Simulation summary

Q: What does EAM (force field) give for Fe2Ni5 (R-3m) (+1.5% biaxial strain in the (11-20) plane)?
A: The V/N is 11.1 Å³/atom.

Task: estimate the revPBE result for Al4PtCo2Ru (#65) (under biaxial strain of -1.5% in the (001) plane).
Answer: density of states N(E) averaged over approximately EF ± 0.2 eV 0.318 states/eV per atom

Task: estimate the PET-OMat-S (machine-learned potential) result for Ni2YSi2 (#139) (uniaxially strained by +2% along [001]).
Answer: E_strain 2.512 meV/atom and uniaxial stress (tension positive) 2.748 GPa

Q: What does GFN1-xTB (tight binding) give for fcc Pt?
A: The second-order elastic constant C11 is 198.5 GPa, the second-order elastic constant C12 is 189.8 GPa and the second-order elastic constant C44 is -20.74 GPa.
In the lab, it shows a C11 of 347 GPa (cubic, single crystal, 298 K), a C12 of 251 GPa (cubic, single crystal, 298 K) and a C44 of 76.5 GPa (fcc).

Q: What does DFT-LDA give for Cd2InGaO5 (P63/mmc) (on the lattice of Zn2InGaO5)?
A: The calculated min. direct gap is 0.475 eV.

Task: estimate the DFT (PBEsol) result for stephanite (Ag5SbS4) (under biaxial strain of -2% in the (010) plane).
Answer: electron effective mass 0.47 m₀

Q: What does PBE+U give for Ni3Mn5Li4O16 (#8)?
A: The V/N is 9.8 Å³/atom.

Task: estimate the DFT (r2SCAN) result for Hg3Mg3S5Se (#156).
Answer: hole eff. mass (directional harmonic avg.) 0.305 m₀

Task: estimate the DFT (PBE) result for B2AlP2As (#156) (remark: without LO-TO splitting).
Answer: maximum zone-center phonon frequency (no LO-TO splitting) 740 cm-1

Task: estimate the DFT (r2SCAN) result for Lu2Ge2O5 (#164) (P = 1.5 GPa).
Answer: hole eff. mass (directional harmonic avg.) 1.528 m₀

Task: estimate the SevenNet-0 (machine-learned potential) result for IrCo3 (Cmc21).
Answer: V/N 11.7 Å³/atom

Task: estimate the DFT (PBEsol) result for NaBiTiSnO6 (R3) (-3% uniaxial strain along [11-20]).
Answer: V/N 12.1 Å³/atom

Q: What does DFT (PBE) give for CdZn5O6 (Cm)?
A: The shortest center-to-vertex distance in the O coordination polyhedron is 1.974 Å and the maximum distance from O to its first-shell neighbors is 2.208 Å.

Task: estimate the DFT (PBE) result for TaScPb2O6 (#38) (remark: doubtful).
Answer: electron effective mass 0.36 m₀

Q: What does DFT (PBE) give for GeSi2O6 (C2) (+1% biaxial strain in the (001) plane, other dimensions held)?
A: The mean nearest-neighbour distance is 1.645 Å, the shortest center-to-vertex distance in the Ge coordination polyhedron is 1.753 Å and the maximum distance from Ge to its first-shell neighbors is 1.755 Å.

Task: estimate the DFT (PBE) result for TmNiP (P63/mmc) (remark: 4f levels left out).
Answer: calculated E_CBM − E_VBM over the mesh k-points only (may exceed the true Eg, taken as 0 if below 0.1 eV) 0.00 eV

Q: What does revPBE give for SbGaAl2N4 (#156)?
A: The density of states N(E) averaged over approximately EF ± 0.2 eV is 0.441 states/eV per atom.

Q: What does DFT (r2SCAN) give for LaB6 (#221) (P = 6 GPa)?
A: The V/N is 9.9 Å³/atom.
When LaB6 (Pm-3m) at ambient pressure is measured, the volume is 10.26 Å³/atom (diffraction).

Q: What does DFT (r2SCAN) give for BaBrI (#216) (P = 8 GPa)?
A: The calculated min. direct gap is 4.367 eV.
Experiment gives BaBrI (Pnma) at ambient pressure an optical gap of 5.35 eV (exciton peak in VUV luminescence excitation spectrum).

Q: What does PBE+U give for NiCoCa3O6 (#167)?
A: The V/N is 11.5 Å³/atom.

Q: What does DFT (PBEsol) give for SnGaMn6 (#187) (uniaxially strained by +1.6% along [0001], zero transverse strain)?
A: The magnetization M is 1.11 Bohr magnetons per atom.

Q: What does r2SCAN+D3(BJ) give for ZrHf2S6 (#164) (uniaxially strained by +0.75% along [1-100]) (remark: without LO-TO splitting)?
A: The maximum zone-center phonon frequency (no LO-TO splitting) is 353 cm-1.

Q: What does DFT (PBE) give for α-LiMgN (#216)?
A: The heat of formation is -0.65 eV atom⁻¹.

Task: estimate the DFT (PBE) result for CeLa3O4 (#38) (P = 15 GPa).
Answer: magnetization M 0.60 Bohr magnetons per atom